{"formula": "CaZn2S2Te", "sg": "Imm2, #44", "xc": "GGA-PBE", "cell volume per atom [Å3/atom]": 26.6}
{"formula": "yttrium scandium gallium oxide YScGa2O6", "sg": "P-3m1, #164", "xc": "GGA-PBEsol", "cell volume per atom [Å3/atom]": 11.6}
{"formula": "cubic CsPbCl3", "xc": "PET-MAD-S 1.6+D3(BJ) (machine-learned potential)", "cell volume per atom [Å3/atom]": 35.9, "lab value": "volume = 35.22 Å³/atom (diffraction)"}
{"formula": "TiSi", "sg": "Cmmm", "case": "+1.6% biaxial strain in the (010) plane", "xc": "GGA-PBEsol", "cell volume per atom [Å3/atom]": 14.2}
{"formula": "MgCdWGeO6", "sg": "R3, #146", "xc": "GGA-PBEsol", "cell volume per atom [Å3/atom]": 12.3}
{"formula": "scandium aluminum nitride ScAlN2", "sg": "P4/mmm, #123", "xc": "GGA-PBE", "cell volume per atom [Å3/atom]": 10.2}
{"formula": "gallium aluminum arsenide GaAlAs2", "sg": "P3m1, #156", "xc": "PET-OMAD-S (machine-learned potential)", "cell volume per atom [Å3/atom]": 22.8}
{"formula": "Na4SiGeO6", "sg": "Cm", "case": "at 9 GPa", "xc": "PBEsol+D3(BJ)-ATM", "cell volume per atom [Å3/atom]": 11.7}
{"formula": "Ag4FeO3", "sg": "Cc", "xc": "PBE+U", "cell volume per atom [Å3/atom]": 15.2}
{"formula": "beta-Cu2P2O7", "sg": "C2/m, #12", "xc": "GGA-PBEsol", "remark": "not the ground state", "cell volume per atom [Å3/atom]": 11.1, "lab value": "volume = 10.91 Å³/atom (diffraction)"}
{"formula": "molybdenum aluminum germanide MoAlGe", "sg": "P3_212, #153", "case": "biaxially strained by +2.4% in the (0001) plane", "xc": "SCAN", "cell volume per atom [Å3/atom]": 15.3}
{"formula": "chromium tantalum sulfide CrTaS4", "sg": "Cmmm, #65", "case": "uniaxial strain ∥ [010]: +0.75%", "xc": "GGA-PBEsol", "cell volume per atom [Å3/atom]": 18.5}
{"formula": "W2S3Te", "sg": "P3m1, #156", "xc": "rVV10", "cell volume per atom [Å3/atom]": 20.3}
{"formula": "In2GaSb3", "sg": "Imm2", "xc": "PET-OMAD-S+D3(BJ) (machine-learned potential)", "cell volume per atom [Å3/atom]": 31.3}
{"formula": "LiCuIn2Se4", "sg": "I-4", "case": "-0.5% biaxial strain in the (001) plane", "xc": "GGA-PBEsol", "cell volume per atom [Å3/atom]": 24.8}
{"formula": "Bi2Se3", "sg": "Pnma", "xc": "DFT-LDA", "cell volume per atom [Å3/atom]": 27.2, "lab value": "volume = 28.11 Å³/atom (diffraction)"}